DFT results

- RuTiCl₆, two-dimensional crystal: AM05 electron affinity χ 4.82 eV
- orthorhombic PbSi₄CGe₄ in Imm2, no. 44, +3% biaxial strain in the (001) plane: PET-MAD-S 1.6 (machine-learned potential) average volume per atom 21.2 Å³ per atom
- rhombohedral NaAg₇O₄ in R-3m, no. 166: MACE-MPA-0 (machine-learned potential) average volume per atom 19.1 Å³ per atom
- tetragonal Dy₇Co₄InGe₁₂ in P4/m, no. 83: PBE a 10.38 Å, cell length c 4.207 Å [lab value: a = 10.352, c = 4.178 Å (293 K, diffraction)]
- tetragonal KCoF₃ in P4/mmm, no. 123, at 4.5 GPa: LDA net spin moment 0.00 Bohr magnetons per atom
- rhombohedral ScY₂Al₂N₅ in R3m, no. 160, on the lattice of ScIn2Al2N5: PBEsol (remark: doubtful) electron band mass 0.34 m0
- tetragonal AlAsO₄ in I-4, no. 82, +1.6% biaxial strain in the (001) plane: PBEsol strain energy E_s 0.511 meV atom⁻¹, mean in-plane stress σ_∥ (positive = tensile) 0.521 GPa
- tetragonal BaFe₂P₂ in I4/mmm, no. 139: r2SCAN theoretical band gap E_g 0.00 eV
- Ge2Si in I-4m2, +1% biaxial strain in the (110) plane: r2SCAN average volume per atom 22.1 Å³ per atom
- trigonal S in P3₁21, no. 152, +2.25% biaxial strain in the (0001) plane: PBE+D3 theoretical smallest direct gap 2.358 eV
- orthorhombic Pb₂ZrSnO₆ in Pmm2, no. 25, +0.5% biaxial strain in the (001) plane: PET-OMAD-S (machine-learned potential) strain energy E_s 0.521 meV atom⁻¹, mean in-plane stress σ_∥ (positive = tensile) 1.187 GPa
- ordered SnS₀.₅Se₀.₅, two-dimensional crystal: PBE average nearest-neighbor distance 2.659 Å, thickness d from the bottommost to the topmost atom 2.812 Å, a 4.177 Å, cell parameter along the b axis 4.417 Å, mean distance between the tin site and the 3 closest atoms 2.759 Å
- IrNiCu4Ga4 in P4mm: PBEsol a 3.038 Å, cell length c 13.90 Å, D_calc 10.15 g/cm^3, average nearest-neighbor distance 2.535 Å, shortest Ga–neighbor distance in the first coordination shell 2.496 Å, first-shell Ga bond distance (max.) 3.047 Å
- NaLiBr2 in P4/mmm: PBEsol G_VRH 14.63 GPa, Hill Young's modulus E_H 36.71 GPa, C11 43.39 GPa, C12 18.53 GPa, C13 12.51 GPa
- In2SeS, sheet, -1.2% biaxial strain in its plane: HSE06@PBE theoretical smallest direct gap 2.750 eV
- B2 AlRu in Pm-3m: SCAN average volume per atom 13.0 Å³ per atom [lab value: volume = 13.39 Å³/atom (diffraction)]
- rhombohedral Li₂TaNbO₆ in R3, no. 146, -2% uniaxial strain along [0001]: PBEsol mean lateral strain ε_lat 0.586 %
- MnTe in P63/mmc, +1.12% shear strain between [0001] and [11-20]: PBEsol net spin moment 0.00 Bohr magnetons per atom
- wurtzite InSb in P63mc: CHGNet 0.3.0 (machine-learned potential) average volume per atom 36.6 Å³ per atom [lab value: InSb (F-43m): volume = 34.12 Å³/atom (diffraction)]
- monoclinic Ir₃Co₂Al₅ in C2/m, no. 12: PBEsol net spin moment 0.00 Bohr magnetons per atom
- BiSb3Te6, sheet: PBEsol theoretical smallest direct gap 0.906 eV
- orthorhombic ordered Zr₀.₅Hf₀.₅Si in Pmmm, no. 47: PBE DOS near E_F (about ±0.2 eV) 0.480 states/eV per atom
- cubic perovskite RbZnF₃ in Pm-3m, no. 221, +0.5% biaxial strain in the (111) plane: GW (G0W0@PBE) theoretical smallest direct gap 7.835 eV
- TiTa3Nb2C3 in Cm, +2% biaxial strain in the (001) plane: r2SCAN a 11.34 Å, cell parameter along the b axis 3.187 Å, cell length c 7.285 Å, D_calc 10.59 g/cm^3, average nearest-neighbor distance 2.166 Å, shortest Ta–neighbor distance in the first coordination shell 2.149 Å
- RuGe in F-43m: PBEsol total-energy difference E − E_P213 940.1 meV atom⁻¹
- tetragonal CsLiTa₂O₆ in P4/mmm, no. 123: RPBE (remark: doubtful: it includes the strain energy of another functional's geometry) heat of formation -2.23 eV per atom
- FePb2TaO6 in Fm-3m, -3% uniaxial strain along [001]: LAK (remark: not the ground state) theoretical band gap E_g 1.36 eV
- ZnSnN2 in R3m: PET-OMAD-S (machine-learned potential) (remark: without LO-TO splitting) highest optical phonon frequency at Γ 626 cm^-1
- BaAlSi in P-6m2, -0.5% biaxial strain in the (0001) plane: PET-OMAD-S (machine-learned potential) average volume per atom 26.7 Å³ per atom
- InAl3P2As2 in Pmm2, -1.6% uniaxial strain along [100]: PBEsol+D3 theoretical smallest direct gap 1.168 eV
- tetragonal Sr₂HfSnO₆ in I4/m, no. 87: PBE average volume per atom 14.0 Å³ per atom
- rhombohedral SiC in R-3m, no. 166, +0.8% uniaxial strain along [11-20]: SevenNet-l3i5 (machine-learned potential) strain energy E_s 0.641 meV atom⁻¹, uniaxial stress (tension positive) 2.282 GPa